trigonal AgIn (P3m1), -0.8% uniaxial strain along [0001] / SCAN (remark: doubtful) / density of states within about 0.2 eV of the Fermi level: 0.297 states/eV per atom
NaCl-type cadmium(II) telluride / DFT-r2SCAN / density of states within about 0.2 eV of the Fermi level: 0.339 states/eV per atom / mean Fermi velocity: 5.103 10⁵ m/s
trigonal SrMn2As2 (P-3m1), on the lattice of SrMn2P2 / rev-vdW-DF2 / density of states within about 0.2 eV of the Fermi level: 0.679 states/eV per atom / spin polarisation near the Fermi level: 25.33 % / largest spin moment on one atom: 1.912 μB; vs experimental value: unstrained SrMn2As2 (trigonal CaAl2Si2-type, P-3m1): ordered moment 3.6 μB (for Mn, neutron diffraction)
tetragonal PdAgCu2 (P4/mmm), -1.5% biaxial strain in the (001) plane / DFT-PBEsol / density of states within about 0.2 eV of the Fermi level: 0.305 states/eV per atom / mean Fermi velocity: 7.911 10⁵ m/s / energy relative to the unstrained cell: 1.736 meV/atom / mean in-plane stress, positive in tension: -1.330 GPa
rhombohedral Ge2YGaTe5 (R3m), on the lattice of Ge2BiGaTe5 / rev-vdW-DF2 / density of states within about 0.2 eV of the Fermi level: 0.358 states/eV per atom
cubic Fe3Ge (Fm-3m) / DFT-PBEsol (remark: doubtful) / density of states within about 0.2 eV of the Fermi level: 0.774 states/eV per atom
breithauptite (nickel monoantimonide), -1% uniaxial strain along [0001] / LAK / density of states within about 0.2 eV of the Fermi level: 0.473 states/eV per atom / mean Fermi velocity: 6.326 10⁵ m/s / energy relative to the unstrained cell: 0.676 meV/atom / uniaxial stress, positive in tension: -1.229 GPa
trigonal ordered PbGe0.5Sn0.5 (P3m1) / DFT-PBEsol / density of states within about 0.2 eV of the Fermi level: 0.237 states/eV per atom
Sb (Pm-3m), at 3 GPa / DFT-PBEsol (remark: doubtful) / density of states within about 0.2 eV of the Fermi level: 0.465 states/eV per atom
Zn6SnPbO2 (Fm-3m) / DFT (LDA) / density of states within about 0.2 eV of the Fermi level: 0.393 states/eV per atom
cubic La2RuMnO6 (Fm-3m) / DFT-r2SCAN / density of states within about 0.2 eV of the Fermi level: 0.302 states/eV per atom / spin polarisation near the Fermi level: -29.30 % / largest spin moment on one atom: 2.847 μB
hexagonal germanium(II) telluride (GeTe) (P63/mmc) / DFT-PBEsol / density of states within about 0.2 eV of the Fermi level: 0.161 states/eV per atom / mean Fermi velocity: 6.793 10⁵ m/s / shear modulus (Hill average): 30.31 GPa / Young's modulus (Hill average): 76.58 GPa / energy relative to the R3m structure: 66.52 meV/atom; vs experimental value: GeTe (R3m): shear modulus 20 GPa (resonant ultrasound spectroscopy at room temperature); GeTe (rhombohedral, R3m): Young's modulus 58.5 GPa (ceramic, 300 K, derived from ultrasonic sound velocities)
omega-Zr (P6/mmm) / rev-vdW-DF2 / density of states within about 0.2 eV of the Fermi level: 1.041 states/eV per atom / mean Fermi velocity: 3.211 10⁵ m/s
hexagonal Mn2CoPd (P-6m2) / rSCAN (remark: not the ground state) / density of states within about 0.2 eV of the Fermi level: 0.346 states/eV per atom / mean Fermi velocity: 6.131 10⁵ m/s / spin polarisation near the Fermi level: -9.74 % / largest spin moment on one atom: 3.801 μB
Pt5SnPb (P4/mmm) / DFT-PBEsol / density of states within about 0.2 eV of the Fermi level: 0.278 states/eV per atom
ordered FeS0.5Te0.5, two-dimensional structure, +4.8% uniaxial strain in its plane, at right angles to a shortest lattice vector, other dimensions held / DFT-PBEsol / density of states within about 0.2 eV of the Fermi level: 0.669 states/eV per atom
tetragonal barium iron tantalate (Ba2FeTaO6) (P4/mmm) / DFT-PBE / density of states within about 0.2 eV of the Fermi level: 0.246 states/eV per atom / spin polarisation near the Fermi level: -51.43 % / largest spin moment on one atom: 3.402 μB
trigonal HfMoN2 (P-3m1) / WC (remark: doubtful) / density of states within about 0.2 eV of the Fermi level: 0.265 states/eV per atom / mean Fermi velocity: 3.610 10⁵ m/s
HfAg3 (Pm-3m) / WC / density of states within about 0.2 eV of the Fermi level: 1.163 states/eV per atom / mean Fermi velocity: 3.391 10⁵ m/s
Hf2W2C3 (R-3m), +0.5% uniaxial strain along [0001] / DFT-PBEsol / density of states within about 0.2 eV of the Fermi level: 0.470 states/eV per atom
cubic BaBi3 (Pm-3m) / PW91 / density of states within about 0.2 eV of the Fermi level: 0.562 states/eV per atom / mean Fermi velocity: 8.067 10⁵ m/s
tantalum disulphide (TaS2), two-dimensional structure / DFT-PBE / density of states within about 0.2 eV of the Fermi level: 0.512 states/eV per atom
rhombohedral Cd2AsH (R3m), at 2 GPa / DFT-PBE / density of states within about 0.2 eV of the Fermi level: 0.171 states/eV per atom / mean Fermi velocity: 3.964 10⁵ m/s
hexagonal TiTaSi2 (P-6m2) / r2SCAN+rVV10 / density of states within about 0.2 eV of the Fermi level: 0.407 states/eV per atom / mean Fermi velocity: 7.041 10⁵ m/s
tetragonal RuMo (P4/mmm) / DFT-PBEsol / density of states within about 0.2 eV of the Fermi level: 1.056 states/eV per atom / mean Fermi velocity: 6.026 10⁵ m/s
B2 AlCo / DFT-r2SCAN / density of states within about 0.2 eV of the Fermi level: 0.346 states/eV per atom / shear modulus (Hill average): 134.2 GPa / Young's modulus (Hill average): 328.9 GPa / elastic constant C11: 333.2 GPa / elastic constant C12: 133.3 GPa / elastic constant C44: 163.4 GPa; vs experimental value: Young's modulus 300 GPa
orthorhombic Sr4In2PN (Amm2) / DFT (LDA) (remark: doubtful: the average over energy may be far from the value at the Fermi level itself, and can even change the other way) / density of states within about 0.2 eV of the Fermi level: 0.486 states/eV per atom
hexagonal LaPt5 (P6/mmm), -3% biaxial strain in the (0001) plane / DFT-PBEsol (remark: doubtful) / density of states within about 0.2 eV of the Fermi level: 0.622 states/eV per atom
WS2 (P-3m1) / PBE+D3(BJ) / density of states within about 0.2 eV of the Fermi level: 0.390 states/eV per atom / shear modulus (Hill average): 41.21 GPa / Young's modulus (Hill average): 99.87 GPa / elastic constant C11: 205.6 GPa / elastic constant C12: 9.25 GPa / elastic constant C13: 32.24 GPa; vs experimental value: WS2 (P63/mmc): Young's modulus 302.4 GPa (monolayer)
TaWS4 (P-6m2), +1.6% uniaxial strain along [11-20] / optB88-vdW / density of states within about 0.2 eV of the Fermi level: 0.400 states/eV per atom / energy relative to the unstrained cell: 2.792 meV/atom / uniaxial stress, positive in tension: 2.971 GPa
ScVC2 (R-3m), -1.2% biaxial strain in the (10-10) plane / RPBE / density of states within about 0.2 eV of the Fermi level: 0.212 states/eV per atom / mean Fermi velocity: 4.155 10⁵ m/s
rhombohedral Nb3V2N5 (R-3m), at 2 GPa / DFT-PBEsol / density of states within about 0.2 eV of the Fermi level: 0.597 states/eV per atom